Computed values

Compound; Symmetry; System; Theory; Remark; Calculated bandgap energy [eV]; measured
SnSSe; P3m1, No. 156; -; optB86b-vdW; -; 0.32; SnSSe (alloy, P-3m1): band gap = 1.59 eV (nanostructure, diffuse reflectance)
CsAgPb2Br6; P4/mmm, No. 123; -; HSE06@PBE; -; 1.68; -
wurtzite AlAs; -; -; GLLB-SC; -; 2.94; AlAs (F-43m): band gap = 2.2 eV (298 K)
Mg2SiO4; P-3m1; +2% uniaxial strain along [0001], other dimensions held; PBE+D3(BJ); -; 4.56; unstrained Mg2SiO4 (forsterite, Pnma): band gap = 8.4 eV (single crystal)
SiO2; C222_1, No. 20; +1% biaxial strain parallel to (001); HSE06@PBE; -; 7.47; unstrained SiO2 (amorphous, fused silica): band gap = 9.0 eV (298 K)
ordered Mg0.75Zn0.25O; Cmmm, No. 65; -; HSE; -; 4.95; -
ordered NaTa0.5Nb0.5O3; Fm-3m, No. 225; -1% [110] uniaxial strain; HSE06@PBE; -; 3.78; -
CuI2; P4_2/nmc, No. 137; -; HSE; -; 0.00; -
ordered Ta0.5Nb0.5Te2; P-6m2, No. 187; +2% biaxial strain parallel to (0001); r²SCAN; -; 0.00; -
hexagonal WO3; P6/mmm, No. 191; -; GGA-PBE; -; 0.65; WO3 (hexagonal, P6/mmm): band gap = 2.74 eV (nanostructure, UV-vis diffuse reflectance)
NaYC2O6; C2, No. 5; +0.8% [100] uniaxial strain; GGA-PBEsol; -; 4.60; -
LaYHf2O7; Imma, No. 74; -0.5% biaxial strain parallel to (100); PBE0@PBE; -; 6.24; -
ordered Sc0.75In0.25N; P-43m, No. 215; -0.5% biaxial strain parallel to (111); mBJ; -; 3.36; -
InCuGa2O4; P-6m2, No. 187; +1.6% biaxial strain parallel to (10-10); HSE; -; 0.00; -
ordered AlP0.5As0.5; R3m, No. 160; -; BLYP; -; 1.73; -
B3AlN4; P3m1, No. 156; -; GGA-PBE; -; 3.55; -
MoCrO6; Amm2, No. 38; +3.6% biaxial strain parallel to (001); PBE0; -; 2.98; -
TaVO4; Pmn2_1, No. 31; -; LDA; -; 0.00; -
VMoC2; P4/mmm, No. 123; +2.25% biaxial strain in (110), no Poisson relaxation; GGA-PBEsol; -; 0.00; -
SbScSeTe2; -; nanosheet; GGA-PBEsol; -; 0.80; -
BiSbTe2; P3m1, No. 156; -3.6% biaxial strain parallel to (0001); PBE+D3; -; 0.00; -
ordered InCl0.5Br0.5; P4/mmm, No. 123; -; GGA-PBE; -; 1.13; -
ordered K3Ta0.5Nb0.5S8; C2, No. 5; -; HSE06@PBE; -; 1.93; -
BaPbPBr; Pmm2; on the lattice of BaPbPI; TPSS; -; 0.21; -
Pd3Cu3Sb2; Pmm2; -; GGA-PBE; -; 0.00; -
ordered Mg0.6Zn0.4S; C2/m, No. 12; -; GGA-PBEsol; -; 1.13; -
rhombohedral BaTiO3; R3m, No. 160; 3 GPa; GLLB-SC; -; 4.48; BaTiO3 (P4mm): band gap = 3.2 eV (undoped)
WS2; P63/mmc; -1.5% biaxial strain in the (0001) plane; HSE06@PBE; -; 1.38; unstrained WS2 (2H, P63/mmc): band gap = 1.4 eV (bulk, indirect)
ZrMnAuIn; P4mm, No. 99; +3% biaxial strain parallel to (110); PW91; -; 0.00; -
Li2NbVF6; R3, No. 146; shear strain of +3.38% between the [0001] and [11-20] directions; r²SCAN; doubtful; 0.42; -
Co3Ni2Si10; C2/m, No. 12; shear strain of +0.75% between the [010] and [001] directions; LDA; -; 0.00; -
MoSSe; -; nanosheet, biaxially strained in plane by -3%; HSE06@PBE; -; 2.08; -